Calculated properties

Compound & Symmetry & System & Method & Remark & Result & measured \\
\hline
CsNiO2 & C2/m & - & r2SCAN & - & cell volume per atom 21.8 Å^3/atom & - \\
Sc₃AlO₆(112̄3) surface & R3̄, rhombohedral & - & r2SCAN & - & γ_surf 1.54 J/m^2 & - \\
HfVSi & P4/nmm & compare: elements & LDA & - & DFT-LDA atomic volume 15.14 Å^3/atom; formation energy in the local density approximation -0.770 eV atom⁻¹ & - \\
Cs₃NbCl₈(101̄1) surface & P6₃mc, hexagonal & - & r2SCAN+rVV10 & perhaps lowered by a distortion & γ_surf 0.24 J/m^2 & - \\
NiIr2Se4 & C2/m & - & r2SCAN & - & maximum atomic magnetic moment μ_max 1.16 μB; magnetization 0.00 T; magnitude of the spin polarisation P at the Fermi energy 0.00 %; lowest energy among non-FM spin configurations, referenced to FM -16 meV per magnetic atom & - \\
KBaP3O9 & P-1 & - & HSE06 & - & calculated bandgap energy 7.46 eV & - \\
cubic lead(II) fluoride & - & - & r2SCAN & - & relative total energy ΔE of the rutile structure 95 meV atom⁻¹ & - \\
calcium metagermanate wollastonite & P1̄, triclinic & - & r2SCAN & - & cell volume per atom 14.5 Å^3/atom & volume 14.31 Å³/atom (diffraction) \\
K₂ZnCr₄O₁₄·2H₂O & P1̄, triclinic & - & r2SCAN+rVV10 & - & net magnetic moment μ 0.00 μ_B/atom & - \\
Fe₅Al₄Si & P4/mmm, tetragonal & - & revTPSS & the magnetic order is undecided & net magnetic moment μ 0.24 μ_B/atom & - \\
Li₆O(AsO₄)Br(1 1 0) surface & F4̄3m, cubic & - & r2SCAN & - & γ_surf 0.63 J/m^2 & - \\
β-boron suboxide & - & - & r2SCAN & - & heat of formation -0.75 eV atom⁻¹ & - \\